Computed values

β-TiPt
functional: DFT-PBE
volume: 16.0 Å³ per atom
experiment: volume = 16.26 Å³/atom (diffraction)

ordered Ti₁.₅Zr₁.₅C₂ (space group P3m1)
functional: DFT (r2SCAN)
calculated band gap: 0.00 eV

ordered W₀.₅Mo₀.₅O₃ (space group Amm2), +1.12% [010]/[001] shear strain
functional: MACE-MPA-0 (machine-learned potential)
energy relative to the unstrained cell: 0.156 meV/atom
shear stress: 0.297 GPa

In₂MnPbTe₄ (space group I4̄2m)
functional: LAK
remark: doubtful: it includes the strain energy of another functional's geometry
formation energy: -0.20 eV per atom